Simulation summary

At the revPBE level, orthorhombic AlGa$_{2}$P$_{3}$ in Cmc2$_{1}$ (+1.6% biaxial strain in the (100) plane) shows a hole eff. mass (directional harmonic avg.) of 0.322 m_0.

According to GGA-PBEsol, tetragonal AlScLa$_{2}$O$_{6}$ in P4/mmm (at 3 GPa) has a ΔV/V of -1.544 %.

At the GGA-PBEsol level, Ba2ZrTiS6 in P-3m1 (-2.4% biaxial strain in the (11-20) plane) shows a strain along the (11$\bar{2}$0) plane normal of 1.496 %.

According to LDA, cubic PbTiO3 in Pm-3m (started as Pm-3m) has an energy relative to the I4/m phase of 6.70 meV atom⁻¹.

At the MACE-MPA-0 (machine-learned potential) level, rhombohedral Ag$_{4}$CaSb$_{2}$ in R$\bar{3}$m (remark: without LO-TO splitting) shows a highest Γ-point phonon frequency of 144 cm⁻¹.

According to PET-MAD-S 1.6 (machine-learned potential), monoclinic SnSi$_{3}$CGe$_{3}$ in Cm (-1.5% uniaxial strain along [010]) has a cell volume per atom of 19.3 Å^3/atom.

At the LDA level, orthorhombic CrSb$_{2}$ in Fdd2 (-3% biaxial strain in the (010) plane) shows an average DOS within approximately ±0.4 eV of the Fermi level of 0.379 states/eV per atom and a maximum spin magnetic moment on a single atom of 2.956 μB. In experiments on unstrained CrSb2 (marcasite, Pnnm), the ordered moment is 1.94 μB (for Cr, neutron diffraction).

At the GGA-PBEsol level, tetragonal Al$_{2}$AgCo in P4mm shows a magnetization M of 0.17 μB/atom.

At the MACE-MPA-0 (machine-learned potential) level, damiaoite (In$_{2}$Pt) shows a ΔH$_{f}$ of -0.50 eV atom⁻¹.

At the PET-OMAD-S (machine-learned potential) level, Al3PAs2 in P3m1 shows a cell volume per atom of 22.0 Å^3/atom.

According to GGA-PBEsol, tetragonal TiNbSr$_{2}$O$_{6}$ in P4/mmm (+2% uniaxial strain along [001], other dimensions held) has a computed band-gap energy of 0.00 eV.

According to MACE-MPA-0 (machine-learned potential), trigonal Mo$_{3}$Ti$_{3}$CN$_{5}$ in P3m1 has a cell volume per atom of 10.0 Å^3/atom.

According to GGA-PBEsol, BScN2 in P-4m2 has a m$_{e}$* of 0.66 m_0.

At the Stillinger-Weber (force field) level, Cd6S3Se2Te in P31m (-1.5% uniaxial strain along [1-100]) shows a cell volume per atom of 27.0 Å^3/atom.

According to GGA-PBEsol, ScTaInC in P3m1 (P3m1 order with 17% unlike pairs) has a D$_{calc}$ of 8.935 g cm⁻³, an average nearest-neighbour interatomic distance of 2.417 Å, a unit-cell parameter a of 3.211 Å and a lattice constant c of 29.37 Å.

At the GGA-PBE level, ZrSiC2 in R3m (+1.5% biaxial strain in the (0001) plane) shows a cell volume per atom of 13.8 Å^3/atom.

At the GW (G0W0 from PBE) level, MoSeTe in P-6m2 (-2% biaxial strain in the (0001) plane) (remark: doubtful) shows a computed minimum direct band gap of 1.099 eV.

At the PET-OMat-S (machine-learned potential) level, monoclinic ZnMnS$_{2}$ in Cm (+0.5% biaxial strain in the (001) plane) shows a cell volume per atom of 21.3 Å^3/atom.

According to GGA-PBEsol, rhombohedral InYN$_{2}$ in R$\bar{3}$m has a m$_{e}$* of 0.18 m_0.

According to GGA-PBEsol, tetragonal Al$_{2}$CoNb in P4/mmm (spins ferromagnetic) has a unit-cell parameter a of 3.839 Å, a lattice constant c of 3.824 Å, a D$_{calc}$ of 6.064 g cm⁻³ and an average nearest-neighbour interatomic distance of 2.709 Å.

According to GGA-PBE, rhombohedral ordered NaTa$_{0.5}$Nb$_{0.5}$O$_{3}$ in R3 has a ΔH$_{f}$ of -2.60 eV atom⁻¹.

According to GGA-PBEsol, cubic Pd$_{2}$Si in Fm$\bar{3}$m has a cell volume per atom of 15.1 Å^3/atom. Experiment gives Pd2Si (P-62m) a volume of 13.94 Å³/atom (diffraction).

At the LDA+SOC level, orthorhombic Zn$_{3}$Ni$_{3}$Ge$_{2}$ in Pmm2 shows a cell volume per atom of 12.1 Å^3/atom.

At the LDA level, H3AlSe3 in P212121 (remark: doubtful: it includes the strain energy of another functional's geometry) shows a ΔH$_{f}$ of -0.30 eV atom⁻¹.

At the r2SCAN+rVV10 level, tetragonal ordered SrHf$_{0.5}$Zr$_{0.5}$O$_{3}$ in P4/mbm (remark: doubtful: it includes the strain energy of another functional's geometry) shows a ΔH$_{f}$ of -3.68 eV atom⁻¹.

At the PET-OMat-S (machine-learned potential) level, Ag2Cu3NiSn2 in Pm (+3% biaxial strain in the (100) plane) shows a strain energy of 6.982 meV atom⁻¹ and a mean biaxial stress (tension positive) of 2.255 GPa.

According to GGA-PBE, NiAs-type MoN in P63/mmc (+1% biaxial strain in the (0001) plane) has a unit-cell parameter a of 2.883 Å, a lattice constant c of 5.658 Å, a D$_{calc}$ of 8.964 g cm⁻³, an average nearest-neighbour interatomic distance of 2.184 Å, a shortest N–neighbor distance in the first coordination shell of 2.184 Å and a longest N bond length in the first coordination shell of 2.184 Å. When unstrained MoN (hexagonal) is measured, the density is 9.18 g/cm³ (theoretical density).

According to GGA-PBEsol, trigonal ordered Mg$_{0.25}$Cd$_{0.25}$Zn$_{0.5}$Se in P3m1 has a ΔH$_{f}$ of -0.75 eV atom⁻¹.

At the PBE0@PBE level, rhombohedral SnSSe in R3m shows a computed band-gap energy of 1.84 eV. When SnSSe (alloy, P-3m1) is measured, the band gap is 1.59 eV (nanostructure, diffuse reflectance).

At the r²SCAN level, rhombohedral ordered In$_{0.5}$Al$_{0.5}$P in R3m (-1% biaxial strain in the (0001) plane) shows a hole eff. mass (directional harmonic avg.) of 0.340 m_0.

At the GGA-PBEsol level, monoclinic Ti$_{2}$FeP$_{2}$Cl$_{2}$ in Cm (remark: doubtful) shows a cell volume per atom of 17.0 Å^3/atom.

At the MACE-MPA-0 (machine-learned potential) level, TiCu in P-6m2 shows a cell volume per atom of 14.5 Å^3/atom. In experiments on TiCu (P4/mmm), the volume is 14.08 Å³/atom (diffraction).